DFT results

When rhombohedral graphite (C) (space group R-3m) (-2.4% biaxial strain in the (0001) plane, other dimensions held) is calculated with r2SCAN+rVV10, the average nearest-neighbor distance ⟨d_NN⟩ is 1.385 Å, the shortest C–neighbor distance in the first coordination shell is 1.385 Å and the largest C–ligand distance in the first coordination shell is 1.385 Å.
We ran LDA on BaZn (space group Pm-3m, No. 221) and found that its electronic density of states near the Fermi level (within about 0.2 eV) is 0.776 states/eV per atom and its Fermi-surface average of v_F is 6.028 10⁵ m/s.
When MgPb3Sn2Se6 (space group P3m1, No. 156) is calculated with PBEsol (remark: without LO-TO splitting), the ω_max(Γ) is 229 cm⁻¹.
When Pb5Se4Te (space group R-3m) is calculated with HISS, the atomic volume is 30.1 Å³/atom.
We ran HSE06 on Ta8Co3Si (space group P422) and found that its bulk modulus B is 238 GPa.
We ran SevenNet-l3i5 (machine-learned potential) on NaLi2TaO4 (space group C2/m, No. 12) and found that its atomic volume is 11.3 Å³/atom.
We ran PBEsol on Rb2Hg2TeSe (space group C2/m) and found that its formation energy per atom is -0.55 eV per atom.
When MgSnTe2 (space group R-3m, No. 166) (at p = 0.5 GPa) is calculated with HSE06, the atomic volume is 28.9 Å³/atom.
We ran rev-vdW-DF2 on KRb3Sr4Bi4 (space group I4mm, No. 107) (remark: doubtful: it includes the strain energy of another functional's geometry) and found that its formation energy per atom is -0.71 eV per atom.
When NbCr2C2 (space group R-3m, No. 166) (ε_[1-100] = +0.75%, uniaxial) is calculated with PBEsol (remark: without LO-TO splitting), the ω_max(Γ) is 628 cm⁻¹.
We ran LDA on BaHfN2 (space group I-42d, No. 122) and found that its atomic volume is 18.1 Å³/atom.
We ran HSE06 on PdPtGeSi (space group Pmc2_1, No. 26) and found that its electronic density of states near the Fermi level (within about 0.2 eV) is 0.217 states/eV per atom.
We ran PBEsol on Ba3La (space group I4/mmm, No. 139) and found that its atomic volume is 48.2 Å³/atom.
When MgRh2B2 (space group I4/mmm, No. 139) is calculated with PBEsol, the formation energy per atom is -0.47 eV per atom.
When Hf2ZrSnS8 (space group C2/m, No. 12) is calculated with rVV10, the formation energy per atom is -1.35 eV per atom.
When hcp cadmium metal (space group P6_3/mmc, No. 194) (ε_[11-20] = -2.25%, uniaxial) is calculated with MACE-MPA-0 (machine-learned potential), the atomic volume is 22.9 Å³/atom. In experiments on unstrained Cd (P63/mmc), the volume is 21.59 Å³/atom (diffraction).
When MgZnO2 (space group P4/nmm, No. 129) (at p = 8 GPa) is calculated with rigid-ion Morse (force field), the atomic volume is 8.9 Å³/atom.
We ran HISS+SOC on TiTaWAl (space group P4mm) and found that its theoretical bandgap energy is 0.00 eV.
When TaNbMoRh (space group P4mm) is calculated with PET-OMat-S (machine-learned potential) (remark: without LO-TO splitting), the ω_max(Γ) is 246 cm⁻¹.
When NaIrF6 (space group R-3m, No. 166) is calculated with PBEsol+SOC, the net magnetization is 0.11 μ_B/atom.
We ran HSE06 on Hg2MgZn3S6 (space group Cm, No. 8) (+2.25% shear, axes [001] and [010]) (remark: without LO-TO splitting) and found that its ω_max(Γ) is 357 cm⁻¹.
When lutetium trifluoride (space group Pm-3m, No. 221) (initial space group: Pm-3m) is calculated with LDA, the mean electronic dielectric constant ε_∞ is 2.046, the directionally averaged long-wavelength refractive index is 1.431 and the Δn (n_e − n_o) is 0.000. In the lab, LuF3 (Pnma) shows an electronic permittivity of 2.367 (along b, 295 K, polarized infrared reflectance) and a refractive index of 1.525 (at 589 nm).
When Ag2PbCl4 (space group C2/m, No. 12) is calculated with r²SCAN, the reciprocal of the direction-averaged inverse hole effective mass is 1.477 m_e.
When Cs3TlF4 (space group R3m) is calculated with PET-MAD-S 1.6 (machine-learned potential), the formation energy per atom is -2.65 eV per atom.